DFT results

r2SCAN meta-GGA run on Eu2PtSi3 [P6/mmm] finished: magnetic moment at the Pt site = -0.04 μB
r2SCAN meta-GGA run on FePtCu₂ [I4̄m2] finished: magnetic moment at the Fe site = 3.31 μB, magnetic moment at the Pt site = 0.31 μB
r2SCAN meta-GGA run on Sr₃IrN₃ [P6₃/m] finished: magnetic moment at the Ir site = 0.17 μB, magnetic moment at the N site = 0.10 μB
r2SCAN+U run on CeAgP4O12 [P21/c] finished: magnetic moment at the Ce site = 0.95 μB
r2SCAN meta-GGA run on LaCu₂PuO₂S₂ [P4mm] finished: magnetic moment at the Pu site = 4.31 μB, magnetic moment at the O site = -0.02 μB
r2SCAN+U run on CrRhTiO₆ [P4₂nm] finished: magnetic moment at the Cr site = 1.96 μB, magnetic moment at the Rh site = -0.54 μB, magnetic moment at the Ti site = 0.06 μB
r2SCAN+U run on SrCuMg₃₀O₃₂ [P4/mmm] finished: magnetic moment at the Cu site = 0.71 μB
r2SCAN+rVV10 run on C14H13ClCuN2O6 [P-1] finished: magnetic moment at the Cu site = 0.64 μB, magnetic moment at the Cl site = 0.09 μB
r2SCAN meta-GGA run on TiVRhAl [F-43m] finished: magnetic moment at the Ti site = 0.23 μB, magnetic moment at the V site = 2.26 μB, magnetic moment at the Rh site = 0.06 μB
r2SCAN meta-GGA run on Ti₃Ta₂Mn₃ [Immm] finished: magnetic moment at the Ta site = -0.23 μB
r2SCAN meta-GGA run on CePdAl [P6̄2m] finished: magnetic moment at the Ce site = 0.91 μB; vs observed: ordered moment = 1.7 μB (for Ce, roughly, on the two thirds of the atoms that order, at a low temperature, by neutron diffraction)
r2SCAN+U run on Ca₂V(HPO₄)₂(PO₄)·H₂O [C2/c] finished: magnetic moment at the V site = 1.55 μB
r2SCAN meta-GGA run on Fe5Rh3 [Im-3m] finished: magnetic moment at the Rh site = 1.03 μB
r2SCAN meta-GGA run on ordered MnFeCoGa₀.₅Al₀.₅ [P4̄m2] finished: magnetic moment at the Fe site = -1.74 μB, magnetic moment at the Co site = 1.48 μB
r2SCAN meta-GGA run on Ba₄InPu₃O₁₂ [Im3̄m] finished: magnetic moment at the Pu site = 3.28 μB
r2SCAN+U run on Mg₃₀NiTiO₃₂ [P4/mmm] finished: magnetic moment at the Ni site = 0.95 μB, magnetic moment at the Ti site = -0.68 μB